Calculated properties

| compound | space group | case | experiment | theory | remark | highest Γ-point phonon frequency [cm⁻¹] |
|---|---|---|---|---|---|---|
| D022 Ni3V | - | - | - | PBEsol | without LO-TO splitting | 278 |
| fergusonite LaNbO4 | C2/c | at 4 GPa | LaNbO4 (monoclinic fergusonite, C2/c) at ambient pressure: highest zone-centre phonon 803.4 cm⁻¹ (powder, 300 K, Raman spectroscopy) | PET-OMAD-S (machine-learned potential) | without LO-TO splitting | 769 |
| aurous sulfide (Au2S) | Pn-3m, #224 | - | - | PBEsol | without LO-TO splitting | 410 |
| indium(III) antimonide (InSb) | - | - | highest zone-centre phonon 184.8 cm⁻¹ | PBEsol | without LO-TO splitting | 173 |
| MgAgAs-type AuScSn | - | - | - | PBEsol | without LO-TO splitting | 208 |
| Ruddlesden-Popper Ba2SnO4 | I4/mmm | - | - | PBEsol | without LO-TO splitting | 605 |
| hexagonal close-packed osmium | - | at 6 GPa | - | PBE | without LO-TO splitting | 220 |
| beta-Sn | I41/amd | +4.5% biaxial strain in the (001) plane | unstrained Sn (beta-Sn, body-centred tetragonal, I41/amd): highest zone-centre phonon 125.1 cm⁻¹ (300 K, Raman scattering) | r2SCAN | without LO-TO splitting | 93 |
| breithauptite (nickel monoantimonide) | P63/mmc, #194 | +1.5% uniaxial strain along [0001] | - | SevenNet-l3i5 (machine-learned potential) | without LO-TO splitting | 220 |
| N2RuV | P-6m2, #187 | - | - | PBE | without LO-TO splitting | 605 |
| B3N2As | I-4m2 | -3% uniaxial strain along [100] | - | PBEsol | without LO-TO splitting | 986 |
| γ-CuTi-type AgTi | - | - | - | PBEsol | without LO-TO splitting | 304 |
| AgAl3 | Pm-3m | - | - | PET-OMAD-S (machine-learned potential) | without LO-TO splitting | 274 |
| GeTaW | P3m1, #156 | - | - | r2SCAN | without LO-TO splitting | 256 |
| Cu2PtRh | I-4m2, #119 | - | - | MACE-MPA-0 (machine-learned potential) | without LO-TO splitting | 203 |
| WC-type tantalum mononitride | - | +0.75% uniaxial strain along [1-100] | - | PBEsol | without LO-TO splitting | 552 |